Computed values

At the PBE+D3(BJ) level, an atomically thin sheet of Al2PbGeI2 (bilayer, one layer rotated by 180°, I directly above Al) shows a calculated band-gap energy of 0.00 eV.
At the LDA (VWN) level, CoCu [P4/nmm] (2/2 SL) shows an electronic DOS in a window of about ±0.4 eV centered on the Fermi energy of 0.943 states/eV per atom, a near-EF spin polarization of -51.78 % and a largest local spin magnetic moment μ_spin of 1.509 μ_B.
According to r²SCAN, a sheet of CoCl2 has an E_vac − E_CBM of 5.28 eV.
According to r²SCAN, SbAsFeGaO6 [R3] (1/1 SL) (remark: not the ground state; doubtful: it includes the strain energy of another functional's geometry) has a formation enthalpy of -1.54 eV per atom.
According to PBE+D3(BJ), an atomically thin sheet of ordered PtS0.5Te0.5 (bilayer, one layer rotated by 180°, S directly above Pt) has an electronic DOS in a window of about ±0.2 eV centered on the Fermi energy of 0.541 states/eV per atom and a bilayer E_bind per unit area of 0.824 J/m2.
According to PET-OMat-S (machine-learned potential), Hf3Zr3C2N2 [Pm] (1 + 1 superlattice) has a cell volume per atom of 14.8 Å³ per atom.
According to BLYP, TaPbS2 [P6_3/mmc] (remark: doubtful) has an electronic DOS in a window of about ±0.4 eV centered on the Fermi energy of 0.340 states/eV per atom.
At the PBE+D3 level, a sheet of Sb2SeTe2 (remark: doubtful) shows an E_vac − E_CBM of 4.55 eV.
At the GW (G0W0 from PBE) level, NaLiNb2O6 [R3] (1/1 SL) shows a calculated band-gap energy of 4.78 eV.
At the PBE+D4 level, an atomically thin sheet of GaS (remark: doubtful: it includes the strain energy of another functional's geometry) shows a formation enthalpy of -0.66 eV per atom.
At the PBE level, PdNiZn2 [Pmmm] shows a cell volume per atom of 13.3 Å³ per atom.
According to PBE+D3(BJ), an atomically thin sheet of BiSbTe3 (bilayer, parallel stacking, Te over Sb) (remark: doubtful) has an E_vac − E_CBM of 4.21 eV.
According to r2SCAN+rVV10, Fe2Co3Ni3 [P-4m2] has an electronic DOS in a window of about ±0.4 eV centered on the Fermi energy of 0.681 states/eV per atom, a near-EF spin polarization of -59.66 % and a largest local spin magnetic moment μ_spin of 3.026 μ_B.
According to r²SCAN, an atomically thin sheet of Pt3Se4Te2 (remark: doubtful) has an electronic DOS in a window of about ±0.2 eV centered on the Fermi energy of 0.211 states/eV per atom.
At the PBEsol level, VCrMo2N4 [P-3m1] (2/2 SL) (remark: doubtful) shows a cell volume per atom of 9.0 Å³ per atom.
At the PBEsol+D3(BJ) level, an atomically thin sheet of ordered InSe0.5S0.5 (bilayer, one layer rotated by 180°, S directly above In) shows a bilayer E_bind per unit area of 0.461 J/m2.
At the r²SCAN level, Cs2PtC2 [P-3m1] shows a cell volume per atom of 29.4 Å³ per atom. As measured, it has a volume of 28.71 Å³/atom (diffraction).
At the PBEsol level, Sr6SnGeO2 [Pmma] (2/2 SL) shows a cell volume per atom of 25.7 Å³ per atom.
According to PBE, CsKNa2Au4 [Pmmm] (1/1 SL) has a calculated density of 7.213 g/cm3, a mean nearest-neighbour distance of 3.187 Å, a lattice constant a of 3.858 Å, a unit-cell edge length b of 7.716 Å, a unit-cell parameter c of 7.780 Å and an average bond length from Cs to its 14 closest atoms of 3.763 Å.
According to PBEsol, an atomically thin sheet of TaSe2 (parallel-stacked bilayer, Se on top of Se) has an electron work function of 5.46 eV.
According to PBEsol, SrZnF4 [P4/mmm] has a one-third of the trace of the high-frequency dielectric tensor of 2.612.
At the PBEsol level, CoFe [P-6m2] shows a lattice constant a of 2.433 Å, a unit-cell parameter c of 3.887 Å, a calculated density of 9.567 g/cm3, a mean nearest-neighbour distance of 2.398 Å and an average bond length from Fe to its 12 closest atoms of 2.415 Å. In the lab, CoFe (wairauite, Pm-3m) shows a density of 8.2 g/cm³.
At the PET-MAD-S 1.6 (machine-learned potential) level, HfMgZn4 [Pmma] (2/2 SL) shows a formation enthalpy of -0.23 eV per atom.
According to PBEsol, TaVNb2As2P2 [Pmm2] (1/1 SL) has a cell volume per atom of 15.7 Å³ per atom.
At the revPBE+D3(BJ) level, an atomically thin sheet of CuI (bilayer, 180° twist, I above a hollow site) shows an ionization potential (IP) of 4.59 eV.
According to PBE+D3(BJ), an atomically thin sheet of CdSc2Se4 (parallel-stacked bilayer, Se on top of Se) has an E_vac − E_CBM of 4.14 eV.
At the optB86b-vdW level, VSe2 [P-3m1] (remark: not the ground state) shows an electronic DOS in a window of about ±0.4 eV centered on the Fermi energy of 0.663 states/eV per atom, a near-EF spin polarization of 1.37 % and a largest local spin magnetic moment μ_spin of 0.306 μ_B.
At the r²SCAN level, a sheet of WSTe (two layers, parallel, S over Te) (remark: doubtful: the gap is so narrow that the bands may be crossed or inverted) shows a calculated direct gap Eg,dir of 0.378 eV.
At the rVV10 level, WMoSe2S2 [P3m1] (4/4 SL) shows a calculated density of 6.975 g/cm3, a mean nearest-neighbour distance of 2.505 Å, a lattice constant a of 3.281 Å, a unit-cell parameter c of 25.63 Å, an average bond length from Se to its 3 closest atoms of 2.557 Å and an average bond length from S to its 3 closest atoms of 2.453 Å.
At the rev-vdW-DF2 level, an atomically thin sheet of WS2 (2L, θ = 0°, S-over-hollow registry) shows a bilayer E_bind per unit area of 0.359 J/m2.
According to PBE, Cd3SSeTe [Cm] has a formation enthalpy of -0.55 eV per atom.
At the LDA (VWN) level, Au3CuSb4 [P2/m] shows an electronic DOS in a window of about ±0.4 eV centered on the Fermi energy of 0.430 states/eV per atom.